Calculated properties

ordered LaSb0.5As0.5 [#166] by r²SCAN+rVV10 -> crystal density 6.15 g/cc, energy above the convex hull of competing phases 16 meV per atom, cohesive energy E_c 5.24 eV/atom, total density of states (TDOS) at E_F 0.06 per eV per atom
YRe4B4 [P42/n] by r2SCAN -> total magnetic moment per atom 0.00 Bohr magnetons per atom
NiSe6I2 [#2], gap: HSE06, wavelength: 589, thickness: 500 by an independent-particle absorption spectrum (r²SCAN+rVV10, shifted to HSE06's gap) -> theoretical blueshift of the optical absorption onset from the electronic band gap 0.04 eV, polarization anisotropy of the absorption onset 0.17 eV, absorption coefficient at 589 nm 6.80 per μm, maximum theoretical power conversion efficiency (PCE) of a solar absorber layer 500 nm thick 31.0 %, refractive index at a wavelength of 589 nm 3.31, birefringence at 589 nm 0.423
NaAgC2 [#187] by r2SCAN -> crystal density 2.95 g/cc, energy above the convex hull of competing phases 432 meV per atom, cohesive energy E_c 4.39 eV/atom
GdCo3B2 [#191] by r2SCAN -> crystal density 9.09 g/cc, cohesive energy E_c 5.46 eV/atom
Ag3VO4 [C2/c] by r2SCAN -> volume per atom 14.4 Å³/atom; vs measured: volume 14.58 Å³/atom (100 K, diffraction)
ZrFe3CoP2 [#38] by r2SCAN -> crystal density 7.15 g/cc, cohesive energy E_c 5.11 eV/atom, total density of states (TDOS) at E_F 0.46 per eV per atom
RbS [#64] by r²SCAN+rVV10 -> bulk elastic modulus 17 GPa
BiAl2SbO6 [#146] by r²SCAN+rVV10 -> total magnetic moment per atom 0.00 Bohr magnetons per atom
Cs2ZrAs2 [#72] by HSE06 -> theoretical E_g (direct) 1.16 eV
NaY(CO3)2 [P-31c] by HSE06 -> theoretical E_g (direct) 6.34 eV
LiMgZrF6 [#149] by r2SCAN -> theoretical E_g (direct) 0.86 eV